When LaTeO3F in P-1 (+0.5% uniaxial strain along [100]) is calculated with DFT (r2SCAN) (remark: without LO-TO splitting), the top zone-centre optical mode is 788 1/cm. When trigonal HgBe3Se3Te in P3m1, no. 156 is calculated with PET-OMat-S (machine-learned potential) (remark: without LO-TO splitting), the top zone-centre optical mode is 525 1/cm. When trigonal silver fulminate (AgNCO) in R-3, no. 148 (at 4 GPa) is calculated with DFT (PBEsol) (remark: without LO-TO splitting), the top zone-centre optical mode is 2170 1/cm. When CoPt3Al4 in R3 (at 3 GPa) is calculated with DFT (PBEsol) (remark: without LO-TO splitting), the top zone-centre optical mode is 383 1/cm. We ran DFT (r2SCAN) on orthorhombic Ir2Co5NiGe4 in Fmm2, no. 42 (remark: doubtful; without LO-TO splitting) and found that its top zone-centre optical mode is 334 1/cm. When rhombohedral BeMg3STe3 in R3m, no. 160 is calculated with DFT (PBEsol) (remark: without LO-TO splitting), the top zone-centre optical mode is 440 1/cm. When trigonal Ti2V3S4Se6 in P3m1, no. 156 (on the lattice of Ti2Sn3S4Se6) is calculated with rVV10 (remark: without LO-TO splitting), the top zone-centre optical mode is 281 1/cm. When rhombohedral InAl5Sb6 in R3, no. 146 is calculated with PET-OMAD-S (machine-learned potential) (remark: without LO-TO splitting), the top zone-centre optical mode is 312 1/cm. We ran hybrid DFT (HSE06) on cubic LaNbO4 in F-43m, no. 216 (remark: without LO-TO splitting) and found that its top zone-centre optical mode is 952 1/cm. In experiments on LaNbO4 (C2/c), the highest zone-centre phonon is 803 cm⁻¹ (at room temperature, by Raman spectroscopy, on a polycrystal). When trigonal MgCd2S2Te in P3m1, no. 156 is calculated with DFT (PBEsol) (remark: without LO-TO splitting), the top zone-centre optical mode is 297 1/cm. When tetragonal Pt2AuZn3 in P4/mmm, no. 123 (at 3 GPa) is calculated with BEEF-vdW (remark: without LO-TO splitting), the top zone-centre optical mode is 208 1/cm. When tetragonal NbWRu6Si4 in I4/mmm, no. 139 (-0.5% uniaxial strain along [001]) is calculated with PET-OMAD-S (machine-learned potential) (remark: without LO-TO splitting), the top zone-centre optical mode is 410 1/cm. When fluorite-type PtAl2 is calculated with hybrid DFT (HSE06) (remark: without LO-TO splitting), the top zone-centre optical mode is 296 1/cm. When tetragonal ordered In0.25Ga0.5Al0.25Sb in P-42m, no. 111 (+1% biaxial strain in the (001) plane) is calculated with optB88-vdW (remark: without LO-TO splitting), the top zone-centre optical mode is 285 1/cm. When antifluorite Mg2C (+2.25% biaxial strain in the (110) plane, other dimensions held) is calculated with r2SCAN+D4 (remark: without LO-TO splitting), the top zone-centre optical mode is 406 1/cm. When rhombohedral In4Al3PAs6 in R3m, no. 160 is calculated with MACE-MPA-0 (machine-learned potential) (remark: without LO-TO splitting), the top zone-centre optical mode is 350 1/cm.